{"compound": "InAl₄P₃As₂", "space_group": "Imm2, #44", "system": "-2.4% biaxial strain in the (001) plane", "method": "DFT (r2SCAN)", "mean atomic volume [Å3/atom]": 21.8}
{"compound": "Li₂CdSnBr₆", "space_group": "R3, #146", "system": "-0.75% biaxial strain in the (10-10) plane", "method": "DFT (r2SCAN)", "remark": "without LO-TO splitting", "highest Γ-point phonon frequency [cm-1]": 233}
{"compound": "K₂PdS₂", "space_group": "Cmc2₁, #36", "method": "SevenNet-l3i5 (machine-learned potential)", "formation enthalpy [eV per atom]": -0.92}
{"compound": "LiCuGa₂S₄", "space_group": "I-42m, #121", "method": "hybrid DFT (HSE06)", "mean atomic volume [Å3/atom]": 19.3}
{"compound": "BaC₂ (barium carbide)", "space_group": "C2/m, #12", "method": "DFT (PBEsol)", "mean atomic volume [Å3/atom]": 22.5}
{"compound": "Cd3Pt6CoNi2", "space_group": "C2/m", "method": "HSE03", "net magnetization [μ_B/atom]": 0.45}
{"compound": "AuCuInGaTe₂Se₂", "space_group": "P1, #1", "method": "optPBE-vdW", "formation enthalpy [eV per atom]": -0.30}
{"compound": "Pb2TeCl2", "space_group": "R-3m", "method": "rVV10", "remark": "without LO-TO splitting", "highest Γ-point phonon frequency [cm-1]": 171}
{"compound": "CsRbHCl", "space_group": "R3m", "system": "+0.8% biaxial strain in the (0001) plane", "method": "DFT (LDA)", "lowest ω_opt(Γ) (< 0 if imaginary) [cm-1]": 57.52}
{"compound": "NiSn", "space_group": "P6₃/mmc, #194", "system": "+0.75% uniaxial strain along [0001]", "method": "DFT (r2SCAN)", "mean atomic volume [Å3/atom]": 17.0, "experiment": "unstrained NiSn (P63/mmc): volume 18.18 Å³/atom (diffraction)"}
{"compound": "CaTc2O8", "space_group": "P-3m1", "method": "HSE06+D3", "remark": "doubtful: it relaxed to a cell whose proportions differ from the given one's by over 8%", "mean atomic volume [Å3/atom]": 16.8}
{"compound": "PbP₂Te₄", "space_group": "R-3m, #166", "method": "rVV10", "remark": "doubtful: the gap is so narrow that the bands may be crossed or inverted", "theoretical VBM–CBM gap [eV]": 0.11}
{"compound": "Nb₃CN₂", "space_group": "Cm, #8", "method": "DFT (r2SCAN)", "mean atomic volume [Å3/atom]": 11.1}
{"compound": "Ga4AlAsP4", "space_group": "R3m", "method": "DFT (PBEsol)", "conduction-band effective mass [m_e]": 0.37}
{"compound": "Sc₆Sn₂O", "space_group": "Fm-3m, #225", "method": "HSE12", "mean atomic volume [Å3/atom]": 19.8}
{"compound": "LuScV₂O₈", "space_group": "I-4m2, #119", "method": "DFT (PBEsol)", "bulk modulus B_0 [GPa]": 152}